Computed values

BEEF-vdW predicts that HgAlSeI (space group P3m1) has a formation energy of -0.6 eV/atom.
AM05 predicts that Zn3CdCaSe5 (space group Imm2) has a mean electron effective mass of 0.14 m_e.
PBEsol gives InNb2Hf2 (space group I4/mmm) a lowest optical phonon at the zone centre (negative if imaginary) of 82.15 cm⁻¹, a resistivity from phonons at 300 K (in the basal plane) of 22.09 μΩ cm, a resistivity from phonons at 300 K (along c) of 137.6 μΩ cm, an electron-phonon coupling constant λ of 0.610 and an electrons' mean free path at 300 K of 3.589 nm.
r2SCAN predicts that SnBaSb2O8 (space group P-3m1) (remark: doubtful: two programs disagree under PBEsol) has a birefringence (extraordinary less ordinary index) of -0.042.
PBEsol gives Cu4PbSrO4 (space group I-4m2) a hole mass (harmonic mean over directions) of 0.802 m_e and a highest zone-centre vibration of the computed cell of 607.1 cm⁻¹.
HSEsol predicts that HfTaWMo (space group Pmmm) has a lowest optical phonon at the zone centre (negative if imaginary) of 117.0 cm⁻¹.
SevenNet-l3i5 (machine-learned potential) predicts that ErNaO2 (space group I4_1/amd) has a shear modulus (Hill average) of 61.46 GPa, a Young's modulus (Hill average) of 153.9 GPa, an elastic constant C11 of 229.3 GPa, an elastic constant C12 of 80.40 GPa, an elastic constant C13 of 64.96 GPa and an elastic constant C33 of 113.6 GPa.
rMS-RPBEl gives Al2NP (space group Pmn2_1) (biaxially strained by +3% in the (001) plane, cell otherwise fixed) an energy relative to the unstrained cell of 24.65 meV/atom and a mean in-plane stress, positive in tension of 8.412 GPa.
PBEsol+D3(BJ) predicts that ordered Cs0.5RbNa1.5P (space group R-3m) (remark: without LO-TO splitting) has a highest zone-center phonon frequency of 332 cm-1.
SevenNet-0 (machine-learned potential) predicts that Zr3Cd2O8 (space group C2/m) has a formation energy of -2.6 eV/atom.
PBEsol predicts that α-zinc pyrovanadate (under biaxial strain of +2% in the (001) plane) has a lowest optical phonon at the zone centre (negative if imaginary) of 75.75 cm⁻¹, a mean electronic relative permittivity of 4.391 and a long-wavelength refractive index (mean over directions) of 2.095.
PET-OMat-S (machine-learned potential) gives Pd4RuCo3Si4 (space group I-42m) an elastic Debye temperature of 342.9 K.
HSE06 gives Mn2Ta3 (space group R-3m) a bulk modulus of 227 GPa.
PET-OMat-S (machine-learned potential) gives BeHg2MgTe4 (space group P-4m2) a volume of 32 Å³/atom.
optB88-vdW predicts that Ga2H2IBr3 (space group P3m1) has a computed band gap of 0.0 eV.
PBEsol predicts that chalcopyrite FeAgSe2 has a net magnetic moment of 0.0 μB/atom.
PBEsol predicts that AlZnLu (space group Imma) (fixed LaZnAl cell) has a phonon-limited resistivity at 300 K of 27 μΩ cm.
HSE06 gives Hf2PbBaO6 (space group Imm2) a volume of 14 Å³/atom.
HSE06 predicts that AlKSiO4 (space group I-4) has a computed band gap of 6.4 eV.
LDA gives Al2Mn (space group P4/mmm) (fixed MnGa2 cell) a density of states within about 0.2 eV of the Fermi level of 0.872 states/eV per atom, a mean Fermi velocity of 2.820 10⁵ m/s, a spin polarisation near the Fermi level of 31.06 % and a largest spin moment on one atom of 0.594 μB.
PBEsol gives Ti2VAlN2 (space group Imm2) (remark: without LO-TO splitting) a highest zone-center phonon frequency of 690 cm-1.
r2SCAN gives ordered AlP0.2Sb0.8 (space group I-4) (under biaxial strain of +2.4% in the (001) plane) a volume of 28 Å³/atom.
r2SCAN gives InNbO4 (space group Pnc2) (+1.2% biaxial strain in the (001) plane) an energy relative to the unstrained cell of 3.227 meV/atom and a mean in-plane stress, positive in tension of 3.528 GPa.
HSE06 gives AuRuO3 (space group Pmmm) a computed band gap of 0.0 eV.
PBEsol gives Al4Re3MnY2C2 (space group Fmmm) a formation energy of -0.3 eV/atom.
In experiments on LiGaSe2 (Pna21), the volume is 22.98 Å³/atom (diffraction). r2SCAN gives lithium gallium selenide (space group P-4m2) a volume of 23 Å³/atom.
r2SCAN predicts that Mn3N (space group P-6m2) has a volume of 9 Å³/atom.
r2SCAN gives wurtzite BP (space group P63mc) (+1.6% uniaxial strain along [11-20]) a lowest optical phonon at the zone centre (negative if imaginary) of 223.2 cm⁻¹.
LDA predicts that Rh2CaO6 (space group P-31m) has a computed band gap of 0.0 eV.
r2SCAN gives delafossite CuYO2 (space group R-3m) (under biaxial strain of +1% in the (11-20) plane) a static dielectric constant of 11.
PBEsol gives Ag2Au3Ni3 (space group Fmm2) a formation energy of 0.2 eV/atom.
r2SCAN predicts that PtVHf2 (space group P4/mmm) has a phonon-limited resistivity at 300 K of 34 μΩ cm.